Compound, Symmetry, Case, Method, Remark, Result, lab value
cubic CsPbBr3, Pm-3m, -2.4% uniaxial strain along [111], SevenNet-l3i5 (machine-learned potential), without LO-TO splitting, highest zone-center phonon 77 cm⁻¹, -
Ba2SrZr2SnO9, "P3m1, no. 156", under biaxial strain of +1% in the (0001) plane, DFT-PBE, -, "energy relative to the unstrained cell 2.377 meV/atom; mean in-plane stress, positive in tension 2.779 GPa", -
Hf2Zr4CB5, "P3m1, no. 156", -, DFT-PBEsol, -, formation energy -0.5 eV per atom, -
Mn2PCl, "Cm, no. 8", -, DFT-PBEsol, -, volume 14 Å³ per atom, -
alpha-LiGaO2, "R-3m, no. 166", "-1.5% strain along [0001], no Poisson relaxation", PBE0@PBE, -, calculated smallest direct gap 6.644 eV, unstrained LiGaO2 (Pna21): band gap 5.2 eV
Ti3W3Ir2, Pmm2, +1.2% biaxial strain in the (001) plane, DFT-PBEsol, -, calculated band gap 0.0 eV, -
B6N5P, "Cm, no. 8", -, GFN1-xTB (tight binding), -, density of states within about 0.4 eV of the Fermi level 0.158 states/eV per atom, -
CdSnO2, P4mm, at 3 GPa, r2SCAN+D3(BJ), without LO-TO splitting, highest zone-center phonon 506 cm⁻¹, -
ordered Ga0.5Al0.5Bi, "R3m, no. 160", -, PET-OMat-S (machine-learned potential), -, shear modulus (Hill average) 20.75 GPa; Young's modulus (Hill average) 52.29 GPa; elastic constant C11 68.27 GPa; elastic constant C12 22.58 GPa; elastic constant C13 17.95 GPa; elastic constant C33 73.15 GPa, -
face-centered cubic Al, -, -, EAM (force field), -, shear modulus (Hill average) 25.66 GPa; Young's modulus (Hill average) 69.08 GPa; elastic constant C11 104.6 GPa; elastic constant C12 59.97 GPa; elastic constant C44 28.15 GPa; Poisson's ratio (Hill average) 0.346, "shear modulus 25 GPa (approximate), Young's modulus 70 GPa (bulk), C11 108 GPa (fcc, single crystal, 298 K), C12 61.3 GPa (fcc), C44 28.5 GPa (fcc), Poisson's ratio 0.35 (polycrystal, 295 K)"
PtNi5, Cmmm, +2% uniaxial strain along [001], WC, -, density of states within about 0.2 eV of the Fermi level 1.669 states/eV per atom; spin polarisation near the Fermi level -74.27 %; largest spin moment on one atom 0.711 μB, -
Pb2SrCl6, "I4/mmm, no. 139", cell parameters taken from Pb2CaCl6, DFT-PBE, -, mean distance to the nearest neighbour 2.777 Å; mean distance from the Sr site to its 6 nearest neighbours 2.791 Å, -